Benchmark for tetragonal TlInTe2 (I4/mcm)

Band gap
- calculated, G0W0@r2SCAN, plus r2SCAN's shift by spin-orbit coupling, on the r2SCAN+rVV10 structure: 1.10 eV
- calculated, DFT-PBEsol: 0.15 eV
- calculated, GLLB-SC, on the r2SCAN+rVV10 structure: 0.98 eV
- calculated, r2SCANh, on the r2SCAN+rVV10 structure: 1.12 eV
- calculated, QSGW with the vertex: 1.21 eV
- calculated, PBE0: 1.75 eV
- calculated, DFT (LDA): 0.47 eV
- calculated, DFT-HSE06: 0.98 eV
- calculated, PBEsol-1/2, on the r2SCAN+rVV10 structure: 1.36 eV
- calculated, BEEF-vdW: 0.71 eV
- calculated, DFT-r2SCAN: 0.92 eV
- calculated, GLLB-SC: 0.98 eV
- calculated, G0W0 with spin-orbit coupling: 1.10 eV
- calculated, DFT-PBE: 0.58 eV
- measured: 0.86 eV (indirect)

Hole mobility at 300 K
- calculated, AMSET without the carriers' screening of phonons (r2SCAN's bands fitted to HSE06's, with spin-orbit coupling): 33 cm²/(V s)
- measured: 600 cm²/(V s)

Bulk modulus
- calculated, the RPA on the bulk modulus (on r2SCAN's orbitals): 26 GPa
- calculated, DFT-PBEsol: 26.91 GPa
- calculated, DFT-HSE06: 21 GPa
- calculated, PET-OMAD-S (machine-learned potential): 23.71 GPa
- calculated, PET-OMat-S (machine-learned potential): 17.75 GPa
- calculated, DFT (LDA): 32.12 GPa
- calculated, DFT-PBE: 19.31 GPa
- calculated, r2SCAN+rVV10: 27 GPa
- calculated, DFT-r2SCAN: 23 GPa
- calculated, MACE-MPA-0 (machine-learned potential): 20.99 GPa
- measured: 19.4 GPa (tetragonal TlSe-type (B37), powder, high-pressure synchrotron XRD)